Computed values

| formula | symmetry | system | experiment | theory | remark | top optical phonon [cm-1] |
|---|---|---|---|---|---|---|
| half-Heusler TiPtSn | - | - | - | r2SCAN meta-GGA | without LO-TO splitting | 217 |
| Fe3Co10Pt | P3m1 | - | - | EAM (force field) | without LO-TO splitting | 311 |
| NbMoN<sub>2</sub> | R-3m, No. 166 | - | - | PET-MAD-S 1.6 (machine-learned potential) | doubtful: it relaxed to a cell whose proportions differ from the given one's by over 8%; without LO-TO splitting | 496 |
| GaAl2As3 | I-4m2 | +2% uniaxial strain along [001], other dimensions held | - | GFN1-xTB (tight binding) | without LO-TO splitting | 345 |
| TiGeO<sub>4</sub> | Cmmm, No. 65 | at the lattice parameters of SnGeO<sub>4</sub> | - | DFT (PBE) | without LO-TO splitting | 680 |
| ordered Ga<sub>0.5</sub>Al<sub>0.5</sub>N | P3m1, No. 156 | +1% (0001) biaxial strain | - | DFT (PBEsol) | without LO-TO splitting | 692 |
| PdFe<sub>2</sub> | P-3m1, No. 164 | - | - | EAM (force field) | without LO-TO splitting | 245 |
| TiCl<sub>4</sub> | P2/c, No. 13 | at the lattice parameters of HfCl<sub>4</sub> | - | PBE+D3(BJ) | without LO-TO splitting | 438 |
| ordered Si<sub>0.125</sub>Ge<sub>0.875</sub> | P3m1, No. 156 | -1.5% uniaxial deformation along [0001] | - | PET-OMAD-S (machine-learned potential) | without LO-TO splitting | 387 |
| α-LiAlO<sub>2</sub> | - | +2.4% (0001) biaxial strain | - | DFT (PBEsol) | without LO-TO splitting | 685 |
| ReSTe | P-6m2, No. 187 | - | - | PBE+D3(BJ) | without LO-TO splitting | 367 |
| Bi<sub>2</sub>Te<sub>3</sub> | R-3m, No. 166 | +1.6% (0001) biaxial strain | unstrained Bi2Te3 (rhombohedral tetradymite-type, R-3m): highest zone-centre phonon = 138.7 cm⁻¹ (single crystal, 15 K, polarized Raman) | GFN1-xTB (tight binding) | without LO-TO splitting | 171 |